{"formula": "MgBi2O6", "sg": "P42/mnm", "case": "+1% biaxial strain in the (001) plane", "xc": "HSE06", "calculated smallest direct gap [eV]": 1.009, "median energy of the optical transitions [eV]": 6.971, "experimental value": "unstrained MgBi2O6 (P42/mnm): optical gap = 1.61 eV (diffuse reflectance)"}
{"formula": "Bi2YS4Cl", "sg": "C2/m", "case": "at 1 GPa", "xc": "M06-HF", "calculated smallest direct gap [eV]": 7.285}
{"formula": "C16H2Br2F10N4", "sg": "P-1", "case": "external pressure of 4 GPa", "xc": "AM05", "calculated smallest direct gap [eV]": 1.764}
{"formula": "Ba1 Ca1 O6 Ti2", "sg": "Pmm2", "xc": "evGW@r2SCAN", "calculated smallest direct gap [eV]": 5.208}
{"formula": "Hg1 O1", "sg": "P3_221", "case": "ε_biax = -0.75% in the (10-10) plane", "xc": "HSE06+D3", "calculated smallest direct gap [eV]": 2.777, "energy relative to the unstrained cell [meV/atom]": 0.467, "mean in-plane stress, positive in tension [GPa]": -0.419}
{"formula": "AlGaO3", "sg": "R3c", "xc": "PBEsol", "calculated smallest direct gap [eV]": 3.973, "experimental value": "AlGaO3 (alloy, R-3c): band gap = 6.45 eV (film, XPS energy-loss onset)"}
{"formula": "Bi3TeS2", "sg": "P-3m1", "xc": "M11", "calculated smallest direct gap [eV]": 2.933}
{"formula": "In3Ga4P6As", "sg": "R3m", "xc": "vdW-DF3-opt1", "calculated smallest direct gap [eV]": 0.477}
{"formula": "9R perovskite BaSiO3", "case": "ε_biax = -0.75% in the (0001) plane", "xc": "HSE03", "calculated smallest direct gap [eV]": 5.587}
{"formula": "Ca1 Hf1 Se3", "sg": "Amm2", "xc": "TASK", "calculated smallest direct gap [eV]": 1.506}
{"formula": "Sn2GeSSe5", "sg": "P3m1", "xc": "HSE06", "calculated smallest direct gap [eV]": 1.070}
{"formula": "Cd2 Pb1 Se1 Te2", "sg": "Cm", "xc": "HSE06", "calculated smallest direct gap [eV]": 2.184}
{"formula": "K3NaNb4O12", "sg": "Im-3m", "xc": "HSE06", "calculated smallest direct gap [eV]": 2.873}
{"formula": "K6 O1 Se2", "sg": "P-3m1", "xc": "r2SCAN", "calculated smallest direct gap [eV]": 2.115}
{"formula": "Bi4 Li1 Nb3 O14", "sg": "C2/c", "case": "under +4.5% shear between [001] and [010]", "xc": "HSE06", "calculated smallest direct gap [eV]": 4.204, "hole mass (harmonic mean over directions) [m_e]": 1.333, "energy relative to the unstrained cell [meV/atom]": 4.533, "shear stress [GPa]": 2.388, "experimental value": "unstrained Bi4 Li1 Nb3 O14 (C2/c): band gap = 3.0 eV (UV-visible spectra)"}
{"formula": "KYIn2Cl6", "sg": "R3", "case": "+4.5% shear strain between [1-100] and [0001]", "xc": "PBEsol", "calculated smallest direct gap [eV]": 3.675}
{"formula": "HfTi3O8", "sg": "P422", "xc": "DD-PBE0+SOC", "calculated smallest direct gap [eV]": 3.670, "median energy of the optical transitions [eV]": 7.587}
{"formula": "Hg1 Mg2 Te5 Zn2", "sg": "I-4m2", "xc": "HSE06", "calculated smallest direct gap [eV]": 1.784}
{"formula": "CH4N2Se", "sg": "P4/nmm", "xc": "evGW0@r2SCAN", "calculated smallest direct gap [eV]": 6.798}
{"formula": "Li4Ta3NbO12", "sg": "Im-3m", "xc": "HSE06", "calculated smallest direct gap [eV]": 3.558}
{"formula": "Br1 Cl3 Cs2 Ge1", "sg": "I4mm", "case": "in the unit cell of Cs2SnCl3Br", "xc": "LDA", "calculated smallest direct gap [eV]": 1.810}
{"formula": "Cs2PtBi2", "sg": "Cmcm", "case": "on the lattice of Cs2PtSb2", "xc": "LC-ωPBE", "calculated smallest direct gap [eV]": 5.068}
{"formula": "Cu1 O2 Pt1", "sg": "P2/m", "case": "in the unit cell of PtAgO2", "xc": "HSE06", "calculated smallest direct gap [eV]": 1.424}
{"formula": "AsS2", "sg": "C2/m", "xc": "HSE12s", "calculated smallest direct gap [eV]": 1.730}
{"formula": "Al1 B4 N5", "sg": "I-4m2", "case": "-1.5% equibiaxial strain in (100), other strain components zero", "xc": "r2SCAN", "calculated smallest direct gap [eV]": 4.105}
{"formula": "Pb2 S3 Zn1", "sg": "I4/mmm", "xc": "PBE0-1/3+SOC", "calculated smallest direct gap [eV]": 2.495}
{"formula": "α-B", "sg": "R-3m", "case": "+0.8% uniaxial strain along [11-20]", "xc": "HSE06", "calculated smallest direct gap [eV]": 2.496, "hole mass (harmonic mean over directions) [m_e]": 0.274, "energy relative to the unstrained cell [meV/atom]": 0.606, "uniaxial stress, positive in tension [GPa]": 3.512, "experimental value": "B (amorphous): smallest direct gap = 1.38 eV (film, from spectral dependence of imaginary permittivity, optical constants); unstrained B (β-rhombohedral, R-3m): hole mass = 1.8 m_e"}
{"formula": "Mg1 O8 Pd4", "sg": "R-3m", "case": "under +1.2% shear between [11-20] and [1-100]", "xc": "HSE06", "remark": "doubtful", "calculated smallest direct gap [eV]": 1.338}
{"formula": "S2 Si1", "sg": "C2/m", "xc": "SOGGA", "calculated smallest direct gap [eV]": 0.845}
{"formula": "Li6AsSb", "sg": "P-6m2", "xc": "HSEsol", "calculated smallest direct gap [eV]": 2.217, "hole mass (harmonic mean over directions) [m_e]": 0.407}
{"formula": "Cd5SSeTe3", "sg": "R3m", "case": "+1.5% biaxial strain in the (0001) plane", "xc": "HSE06", "calculated smallest direct gap [eV]": 1.057, "energy relative to the unstrained cell [meV/atom]": 2.940, "mean in-plane stress, positive in tension [GPa]": 1.129}
{"formula": "Ag1 K5 O2 Pd1", "sg": "P4/mmm", "case": "-1% [001] uniaxial strain", "xc": "HSE06", "calculated smallest direct gap [eV]": 1.052, "energy relative to the unstrained cell [meV/atom]": 0.603, "uniaxial stress, positive in tension [GPa]": -0.601}